Computed values

When PbGaAlS4 (No. 125) is calculated with CAM-B3LYP, the calculated band gap is 5.28 eV.
We ran N12 on V5Ni (No. 65) and found that its calculated band gap is 0.00 eV.
We ran PET-OMAD-S (machine-learned potential) on Hf2CN4 (No. 164) and found that its lowest zone-centre optic mode frequency (negative when imaginary) is 116.7 cm^-1.
We ran DFT-PBEsol on Ba2CaAu (Amm2) (remark: without LO-TO splitting) and found that its ω_max(Γ) is 145 cm^-1.
In the lab, unstrained ScVO4 (I41/amd) shows an optical gap of 3.49 eV (77 K, lowest band of the luminescence excitation spectrum). When scheelite-type scandium vanadate (-0.75% isotropic strain within the (001) plane) is calculated with DFT-HSE06, the calculated smallest direct gap is 4.003 eV.
When Rh2Ir (No. 71) is calculated with vdW-DF-cx, the heat of formation is -0.02 eV/atom.
We ran optB86b-vdW on TaWS4 (No. 1) and found that its N(E) within ~0.4 eV of E_F is 0.451 states/eV per atom.
We ran DFT-PBEsol on GeNb3C3Sn (No. 38) and found that its bulk modulus K is 132 GPa.
When Ni2CuGa4 (I4/mmm) is calculated with DFT-r2SCAN, the N(E) within ~0.2 eV of E_F is 0.340 states/eV per atom.
We ran HISS+SOC on Ta3Ru4Cu (Pmmm) (+4.5% uniaxial strain along [001]) and found that its N(E) within ~0.2 eV of E_F is 0.089 states/eV per atom, its total energy per atom referenced to zero strain is 29.23 meV/atom and its uniaxial stress (tension positive) is 13.90 GPa.
When SrAl2PtPb (No. 42) is calculated with N12, the average volume per atom is 22.4 Å3/atom.
When K2TiRuO6 (No. 38) is calculated with MACE-MPA-0 (machine-learned potential) (remark: without LO-TO splitting), the ω_max(Γ) is 850 cm^-1.
We ran r²SCAN+D3(BJ)-ATM on Mg2TaN3 (No. 12) and found that its average volume per atom is 10.3 Å3/atom.
When AuCu I is calculated with DFT-r2SCAN (remark: without LO-TO splitting), the ω_max(Γ) is 191 cm^-1.
We ran HISS+SOC on AgCu (No. 123) and found that its bulk modulus K is 103 GPa.
We ran DFT-r2SCAN on MgPt2Al (No. 139) and found that its basal-plane ρλ is 17.57 10⁻¹⁶ Ω m² and its c-axis resistivity–mean free path product is 7.058 10⁻¹⁶ Ω m².